First-principles data

[DFT (PBEsol)] zinc-blende GaAs, at 8 GPa: Poisson's ratio (Hill) = 0.311, polycrystalline longitudinal sound velocity = 5.341 km s⁻¹, aggregate shear-wave velocity V_S = 2.798 km s⁻¹, θ_D from elastic constants = 339.4 K; vs lab value: GaAs (F-43m) at ambient pressure: Poisson's ratio 0.24, longitudinal speed of sound 5.24 km/s, transverse speed of sound 3.35 km/s (300 K); GaAs (cubic, F-43m) at ambient pressure: Debye temperature 344 K
[SCAN] Lu1 O3 Y1 (No. 156) (remark: without LO-TO splitting): highest Γ-point phonon frequency = 523 cm^-1
[MACE-MPA-0 (machine-learned potential)] β-Li₃Sb, -1.5% uniaxial strain along [111]: cell volume per atom = 17.4 Å^3/atom; vs lab value: unstrained Li3Sb (Fm-3m): volume 17.64 Å³/atom (diffraction)
[PW91] As1 K1 Zn1 (No. 194), +1.5% uniaxial strain along [0001]: calculated VBM–CBM gap = 0.38 eV
[HSE06@PBE] Al1 Ga2 In1 P4 (No. 121): calculated VBM–CBM gap = 2.28 eV
[DFT (PBE)] zinc-blende CdTe (No. 216), +2.4% biaxial strain in the (001) plane: effective mass of electrons = 0.05 m₀; vs lab value: unstrained CdTe (F-43m): electron mass 0.096 m_e (298 K, density-of-states)
[DFT (r2SCAN)] Ag2 Ga3 (No. 164): lowest ω_opt(Γ) (< 0 if imaginary) = 43.52 cm^-1
[PBE0@PBE] Ga1 N2 Y1 (No. 115), -3% biaxial strain in the (001) plane: calculated minimum vertical band gap = 3.745 eV
[DFT (LDA)] defect chalcopyrite CdGa₂Te₄: cell volume per atom = 30.1 Å^3/atom; vs lab value: volume 31.32 Å³/atom (diffraction)
[DFT (r2SCAN)] Al1 Cu1 Hf2 (No. 123): compression modulus = 125 GPa
[DFT (PBEsol)] Al1 Cu1 Ir2 (No. 156): direction-averaged resistivity scaling figure of merit (ρ_0λ) = 9.829 10⁻¹⁶ Ω m², ab-plane ρ × λ = 8.813 10⁻¹⁶ Ω m², ρλ along the c-axis = 12.78 10⁻¹⁶ Ω m², Poisson's ratio (Hill) = 0.285, polycrystalline longitudinal sound velocity = 5.231 km s⁻¹, aggregate shear-wave velocity V_S = 2.869 km s⁻¹
[DFT (PBEsol)] B33 ZrNi: density of states within about 0.2 eV of the Fermi energy = 0.684 states/eV per atom, ⟨v_F⟩ = 3.144 10⁵ m/s, direction-averaged Drude plasma frequency = 3.710 eV, direction-averaged resistivity scaling figure of merit (ρ_0λ) = 14.28 10⁻¹⁶ Ω m²
[PET-OMAD-S (machine-learned potential)] Li1 N1 O3 (No. 167), +2.4% biaxial strain in the (0001) plane, other dimensions held: E_strained − E_unstrained = 4.167 meV per atom, average in-plane normal stress (+ tensile, − compressive) = 2.728 GPa
[DFT (LDA)] Si4 V1 W1 (No. 65) (remark: doubtful: it includes the strain energy of another functional's geometry): heat of formation = -0.48 eV/atom
[DFT (r2SCAN)] P1 S4 Y1 (No. 82), on the lattice of InPS4: reciprocal of the direction-averaged inverse hole effective mass = 1.588 m₀
[DFT (PBEsol)] Mg3 O4 Zn1 (No. 139), +2.4% biaxial strain in the (001) plane: aggregate shear-wave velocity V_S = 4.781 km s⁻¹, θ_D from elastic constants = 737.6 K